Calculated properties

[DFT (r2SCAN)] Bi2ScNaSb2 (space group Amm2): volume per atom = 28 Å³ per atom
[HSE06@PBE] LuLaO3 (space group P3m1), (0001) in-plane biaxial strain of +1.5%: calculated lowest direct band-gap energy E_dir = 6.356 eV; vs expt.: unstrained LuLaO3 (perovskite, Pnma): optical gap 5.6 eV
[PBE+U] Ir4EuB4 (space group P42/n): ΔEf = -0.5 eV atom⁻¹
[GW (G0W0@PBE)] BN (space group Fmm2): calculated lowest direct band-gap energy E_dir = 6.230 eV; vs expt.: BN (hexagonal (layered), P63/mmc): smallest direct gap 6.42 eV (film, 300 K, photocurrent excitation spectroscopy)
[DFT-PBEsol] Sc3AlN4 (space group Cmmm): volume per atom = 11 Å³ per atom
[r2SCAN+rVV10] pyrite-type RuS2, starting from the P1 structure (remark: doubtful: it includes the strain energy of another functional's geometry): total energy with respect to the pyrite-type structure = -0.010 meV/atom
[DFT-PBE] Ni3Pd (space group C2/m), [001] axis strained uniaxially by +2.4%: N(E) within ~0.2 eV of EF = 1.685 states/eV per atom, spin polarization near the Fermi level = -78.80 %, maximum local spin moment = 0.737 μ_B, E_strain = 2.756 meV/atom, uniaxial stress σ (positive in tension) = 3.189 GPa
[DFT-PBEsol] Zn3Sb2 (space group Pn-3m), pressure: 1.5 GPa (remark: doubtful): N(E) within ~0.2 eV of EF = 0.268 states/eV per atom
[DFT-PBEsol] Cd2ReDy4Li (space group R-3m): spin polarization near the Fermi level = -75.33 %, maximum local spin moment = 4.762 μ_B
[rev-vdW-DF2] ordered ZnSe0.5S0.5 (space group P-4m2): elastic constant C33 = 88.02 GPa, elastic constant C44 = 39.42 GPa, Poisson's ratio (Voigt–Reuss–Hill average) = 0.308, vL (polycrystal) = 4.729 km/s, S-wave velocity of the polycrystalline material = 2.491 km/s, Debye temperature from elastic wave velocities = 297.3 K
[DFT-PBEsol] Ga4Ag (space group P-6m2), constrained to the AgAl4 lattice: average distance from each atom to its closest neighbor = 2.804 Å, mean bond length between the Ga site and its 12 nearest neighbours = 2.853 Å
[WC] MoTaN (space group P3m1) (remark: doubtful: it includes the strain energy of another functional's geometry): ΔEf = -0.6 eV atom⁻¹